compound; symmetry; case; theory; remark; result; measured
ordered Mg0.5Zn0.5O; P3m1; neutral O vacancy (V_O) (next to 1 Mg and 3 Zn), simulation box of 32 atoms; DFT (PBEsol); -; "average outward relaxation of the first-neighbor shell around the defect -0.099 angstrom; largest atomic shift in the host crystal 0.150 angstrom"; -
Al7Te10; R32; neutral Te vacancy (site 1 of 5), 34-atom cell, Te-rich; PBE+D3(BJ); doubtful: it includes the strain energy of another functional's geometry; ΔEf 2.6 eV; -
Cd3In2SnO8; Cm; -; DFT (PBE); doubtful: it includes the strain energy of another functional's geometry; heat of formation -1.3 eV per atom; -
Ge2AlSi13; P1; close pair; r2SCAN meta-GGA; -; "lattice constant a 8.669 angstrom; unit-cell parameter b 8.688 angstrom; unit-cell edge length c 10.25 angstrom; minimum Al–Al separation 2.859 angstrom"; -
Al1 Ge2 Sb1 Te5; P3m1; -; revPBE; -; calculated electronic gap between occupied and empty levels 0.000 eV; -
(110) intermetallic MnCo surface; Pm-3m; 6.0 Å slab; r2SCAN meta-GGA; -; "density of states within about 0.2 eV of the Fermi energy 0.907 states/eV per atom; spin polarisation in the vicinity of the Fermi level 15.57 %; largest local spin magnetic moment μ_spin 3.718 Bohr magnetons"; -
(10-10) hexagonal close-packed Tc surface; -; 11.8 Å slab; DFT (PBEsol); -; WF 4.6 eV; Tc (P63/mmc): work function 4.88 eV (polycrystal)
(11-20) Hg3 S1 Te2 surface; P3m1; 6.7 Å slab; DFT (PBEsol); -; electron affinity 4.4 eV; -
yuanjiangite (AuSn); -; (11-20) slab, 6.5 Å slab; PW91; -; density of states within about 0.2 eV of the Fermi energy 0.692 states/eV per atom; -
YSc4N5; I4/m; -; PET-MAD-S 1.6 (machine-learned potential); -; "Hill shear modulus 151.7 GPa; E_Hill 355.1 GPa; stiffness matrix element C11 383.9 GPa; stiffness matrix element C12 78.03 GPa; stiffness matrix element C13 79.19 GPa; stiffness matrix element C33 375.5 GPa"; -
(100) intermetallic RhCuAl4 surface; I422; 12.0 Å slab; PET-OMAD-S (machine-learned potential); -; γ_surf 1.7 J/m²; -
(110) monoclinic Nb6C5 surface; -; 13.6 Å slab; DFT (PBE); -; WF 3.3 eV; -
InGaAl2N4; I-4; (100) surface, 4.6 Å film; r2SCAN+D3(BJ)-ATM; -; γ_surf 2.6 J/m²; -
CuSnO2; P4mm; sheet, 4 layers; PBE+D3(BJ); doubtful; density of states within about 0.2 eV of the Fermi energy 0.407 states/eV per atom; -
As4SeS5; Cm; -; HSE06+D3(BJ); -; calculated VBM–CBM gap 1.3 eV; -
(11-20) Ga2 N1 P1 surface; P3m1; 5.3 Å slab; DFT-LDA; doubtful: it includes the strain energy of another functional's geometry; γ_surf 0.9 J/m²; -
zinc-blende GaP; F-43m; -; r2SCAN meta-GGA; -; cell volume per atom 20 Å³/atom; volume 20.24 Å³/atom (diffraction)
(110) intermetallic CoNiAl2 surface; P4/mmm; 6.0 Å slab; DFT (PBE); doubtful: it includes the strain energy of another functional's geometry; γ_surf 1.8 J/m²; -
(001) monoclinic HfO2 surface; P21/c; 5.2 Å slab; HSE06@PBE; -; IP 8.4 eV; -
C54-TiSi2; -; Nb at the Ti position (Nb_Ti), 1 out of 12; DFT (PBEsol); doubtful: it includes the strain energy of another functional's geometry; energy of substitution 0.0 eV; -
(110) L10 NiPt surface; -; 7.6 Å slab; DFT (PBEsol); -; "density of states within about 0.2 eV of the Fermi energy 1.647 states/eV per atom; spin polarisation in the vicinity of the Fermi level -44.04 %; largest local spin magnetic moment μ_spin 0.742 Bohr magnetons"; -
ordered Mg0.5Zn0.125Cd0.375Te; R3m; -; PET-OMat-S (machine-learned potential); -; bulk elastic modulus 35 GPa; -
Ta2VC3 (tantalum vanadium carbide); -; (001) slab, parent-cubic {110} orientation, with a thickness of about 14 Å; optB88-vdW; -; density of states within about 0.2 eV of the Fermi energy 0.608 states/eV per atom; -
Mn2FeO6 (manganese iron oxide); Cmce; isolated sheet, layer number N = 1; DFT-LDA; not the ground state; magnetic moment per atom 0.9 μB per atom; -
ordered Sn0.5Si0.25Ge0.25O2; Immm; Bi at the Sn position (Bi_Sn), with 25% bismuth; LAK; -; "calculated largest eigenvalue gap in the neighborhood of the Fermi level 0.689 eV; calculated electronic gap between occupied and empty levels 0.000 eV"; -
matlockite-type PbFBr; -; Cl at the Br position (Cl_Br), 1 out of 8; DFT (PBEsol); -; "lattice constant a 4.129 angstrom; unit-cell edge length c 7.525 angstrom; average of the 13 shortest interatomic distances from the doping site 3.369 angstrom; per-atom volume change ΔV/V0 -0.921 %"; -
(110) intermetallic LiAg2Ga surface; Fm-3m; 9.0 Å slab; revPBE; doubtful: it includes the strain energy of another functional's geometry; γ_surf 0.6 J/m²; -
FeB (iron boride); Cmcm; (001) slab, 5.9 Å slab; DFT (PBEsol); -; WF 5.1 eV; FeB (Pnma): work function 3.6 eV
(010) As1 S1 Se2 Tl3 surface; Cm; 9.6 Å slab; DFT (PBEsol); -; IP 4.7 eV; -
InGaO3 (indium gallium oxide); R-3; (0001) slab, 4.8 Å slab; PBE0@PBE; -; IP 7.0 eV; -
CrCo2Al; Fm-3m; Mo substituting for Cr, 1 in 8; DFT (PBEsol); -; energy of substitution -0.1 eV; -
(110) β′-CuZn surface; -; 10.3 Å slab; PBE+D3; -; density of states within about 0.2 eV of the Fermi energy 0.343 states/eV per atom; -